Simulation summary

## KBe2BO3F2 (No. 155), sulfur at the fluorine position, site fraction 1/8
PBEsol results
calculated maximum gap around the Fermi energy: 4.199 eV
calculated gap between the highest occupied and lowest unoccupied levels: 0.000 eV
observed: undoped KBe2BO3F2 (R32): optical gap 9.7 eV (7 K, lowest)

## TiSiO4 (Cmmm), (010) surface, 6.4 Å film
PBE results
ionization potential: 7.73 eV

## ordered Hf0.5Zr0.5O2 (No. 115), neutral missing hafnium atom, 24-atom cell, chemical potentials of the pure elements
AM05 results
remark: doubtful: it includes the strain energy of another functional's geometry
formation energy E_f: 16.72 eV

## full-Heusler Co2MnGa, neutral gallium on the cobalt site, 32-atom cell, chemical potentials of the pure elements
r2SCAN results
remark: doubtful: it includes the strain energy of another functional's geometry
formation energy E_f: 0.42 eV

## ordered HgSe0.75Te0.25 (No. 156), indium at the mercury position (site 1 of 4), site fraction 1/16
r2SCAN results
substitution energy: -0.55 eV

## Sn3GeSi8 (Cm)
MACE-MPA-0 (machine-learned potential) results
cell volume per atom: 24.1 Å^3/atom

## (11-20)-oriented Si2CGe surface (No. 160), 3.6 Å slab
PBE+D3 results
remark: doubtful: it includes the strain energy of another functional's geometry
surface energy σ: 0.92 J/m^2

## Na4H3F (No. 123)
MACE-MPA-0 (machine-learned potential) results
cell volume per atom: 13.7 Å^3/atom

## TaNbTiVSe8 (No. 2)
PBEsol results
density of states within about 0.4 eV of the Fermi energy: 0.579 states/eV per atom
spin polarization near the Fermi level: 27.38 %
largest local spin magnetic moment μ_spin: 1.325 μB
mixing energy relative to Nb2TiVSe8 and Ta2TiVSe8 in the C2/m structure: -0.085 meV/atom

## CsPbBrCl2 perovskite (No. 123)
PET-OMAD-S (machine-learned potential) results
cell volume per atom: 37.1 Å^3/atom

## (1 0 0)-oriented platinum dibismuthide surface (No. 139), 6.8 Å slab
PBEsol results
surface energy σ: 0.70 J/m^2

## AgAl3 (No. 65), palladium at the silver position, site fraction 1/8
LDA results
density of states within about 0.4 eV of the Fermi energy: 0.365 states/eV per atom

## GaAlO3, thin (100)-oriented layer, thickness ≈ 12 Å, indices referred to the ordered cell, Sc substituted for the outermost Al
PBEsol results
electron affinity: 3.10 eV

## (0001)-oriented MoRu3 surface (No. 194), 12.9 Å slab
PBEsol results
remark: doubtful: it includes the strain energy of another functional's geometry
surface energy σ: 2.77 J/m^2

## (10-10)-oriented hcp copper surface, 10.9 Å slab
r2SCAN results
density of states within about 0.2 eV of the Fermi energy: 0.340 states/eV per atom

## B3C6PN2 (P1), O substituting for N (site 2 of 2), 1 in 8
PBEsol results
total spin magnetic moment of the cell: 1 μB
largest local spin magnetic moment μ_spin: 0.226 μB